With r2SCAN with independent particles and HSE06's gap, we obtain for Ba2LuNbO6 (space group C2/m) (gap: HSE06, wavelength: 589, thickness: 500) a high-frequency dielectric constant ε_∞ in the independent-particle approximation of 4.31.

Calculations on MnRu2O6 (space group P63/mcm) with r2SCAN+U yield a ρ_calc of 5.66 g/cm^3 and a formation energy ΔE_cp relative to the most competing phases of 129 meV/atom.

Calculations on alpha-antimony telluride (gap: HSE06, wavelength: 589, thickness: 500) with r2SCAN+D4 with independent particles and HSE06's gap, at long wavelengths yield a zero-frequency IPA refractive index n(0) of 6.03 and a static birefringence Δn (IPA) of 0.598. In experiments on it, the refractive index is 9 (trigonal).

Calculations on Ca2CoFeO6 (space group R-3) with r2SCAN+U yield a V/N of 10.6 Å³/atom.

Calculations on α-TiNI (space group Pmmn) with HSE06+D3 yield a net magnetization of 0.00 μB/atom.

With DFT-r2SCAN, we obtain for Ru3ZnP2 (space group P-4m2) a G of 41 GPa and a modulus of elasticity of 114 GPa.

With vdW-DF3-opt2, we obtain for Er2AuCl7 (space group C2) a formation energy from the elements of -1.98 eV atom⁻¹.

With DFT-PBE, we obtain for thallium hexafluoroaluminate (Tl3AlF6) (space group I4/m) a formation energy from the elements of -2.50 eV atom⁻¹.

With DFT-HSE06, we obtain for KGeCl3 (space group R-3) a calculated band gap of 4.61 eV.

Calculations on K2NiO3 (space group Cmcm) with r2SCAN+U yield a ρ_calc of 2.90 g/cm^3 and a formation energy ΔE_cp relative to the most competing phases of 104 meV/atom.

Calculations on Sc2VH6 (space group Immm) with DFT-r2SCAN yield a net magnetization of 0.00 μB/atom.

With r2SCAN+rVV10, we obtain for CuCd2InS4 (space group I-42m) a ρ_calc of 4.81 g/cm^3, a formation energy ΔE_cp relative to the most competing phases of 10 meV/atom and a cohesive energy of 3.42 eV atom⁻¹.

With DFT-r2SCAN, we obtain for Mn2TiSi (space group Fm-3m) a net magnetization of 0.50 μB/atom.

With DFT-r2SCAN, we obtain for scandium nickel borocarbide (ScNi2B2C) (space group I4/mmm) a ρ_calc of 5.43 g/cm^3, a formation energy ΔE_cp relative to the most competing phases of -13 meV/atom, a cohesive energy of 6.09 eV atom⁻¹ and a Fermi-level density of states of 0.54 per eV per atom.

With DFT-PBEsol, we obtain for EuO (space group Fm-3m) a f-electron excitation energy to the unoccupied bands in the Hubbard-I approximation of 0.9 eV.

Calculations on SrAg2As2 (space group I4/mmm) with r2SCAN+rVV10 yield a net magnetization of 0.00 μB/atom.

With HSEsol, we obtain for CsKS (space group P4/nmm) a calculated minimum vertical gap between the valence and conduction bands of 3.33 eV, a ρ_calc of 3.26 g/cm^3 and a formation energy ΔE_cp relative to the most competing phases of 17 meV/atom.

With DFT-PBE, we obtain for C15 ZrCo2 (space group Fd-3m) (non-spin-polarized) a ρ_calc of 8.48 g/cm^3, a cohesive energy of 5.74 eV atom⁻¹ and a Fermi-level density of states of 1.35 per eV per atom. Measurements on ZrCo2 (Fd-3m) find a density of 8.46 g/cm³.

With DFT-r2SCAN, we obtain for Li2SrSiO4 (space group I-42m) a ρ_calc of 3.62 g/cm^3 and a cohesive energy of 5.51 eV atom⁻¹.

With DFT-PBEsol, we obtain for V6Ni16Si7 G-phase (remark: the magnetic order is undecided) a net magnetization of 0.00 μB/atom.

With DFT-r2SCAN, we obtain for LiCuFe2S4 (space group I-4) a calculated minimum vertical gap between the valence and conduction bands of 0.73 eV.

Calculations on Pb2Mn2CrO9 (space group P-1) with r2SCAN+U yield a calculated minimum vertical gap between the valence and conduction bands of 1.82 eV.

Calculations on Cs2AgF4 (space group Cmce) with r2SCAN+rVV10 yield a V/N of 20.6 Å³/atom. In experiments on Cs2AgF4 (I4/mmm), the volume is 21.27 Å³/atom (diffraction).

Calculations on K2AgCrTe2 (space group Pccm) with DFT-r2SCAN yield a ρ_calc of 4.53 g/cm^3, a formation energy ΔE_cp relative to the most competing phases of 91 meV/atom and a cohesive energy of 2.78 eV atom⁻¹.

Calculations on Sr2ZnIrO6 (space group I4/m) with DFT-r2SCAN yield a ρ_calc of 7.10 g/cm^3 and a cohesive energy of 4.93 eV atom⁻¹.

With DFT-r2SCAN, we obtain for SrCa2H4Te (space group P3m1) a formation energy from the elements of -0.81 eV atom⁻¹.

Calculations on GdMoGe (space group P4/nmm) with DFT-r2SCAN yield a ρ_calc of 8.89 g/cm^3, a formation energy ΔE_cp relative to the most competing phases of 86 meV/atom, a cohesive energy of 5.03 eV atom⁻¹ and a Fermi-level density of states of 0.52 per eV per atom.

With DFT-r2SCAN, we obtain for ScCu4Au (space group P63mc) a ρ_calc of 10.00 g/cm^3, a formation energy ΔE_cp relative to the most competing phases of -23 meV/atom, a cohesive energy of 4.16 eV atom⁻¹ and a Fermi-level density of states of 0.46 per eV per atom.

With r2SCAN+U+rVV10, we obtain for FeF3·2H2O (space group C2/m) a net magnetization of 0.00 μB/atom.

Calculations on AgHgAlI6 (space group Fdd2) with r2SCAN+D4 yield a V/N of 40.4 Å³/atom.

With rev-vdW-DF2, we obtain for TlInTeSe (space group Fmmm) a V/N of 30.8 Å³/atom.

Calculations on YMgGe (space group P-62m) with DFT-r2SCAN yield a largest atom-resolved magnetic moment of 0.28 Bohr magnetons, a magnetisation μ_0M of 0.16 T and a magnitude of the spin polarisation P at the Fermi energy of 13 %.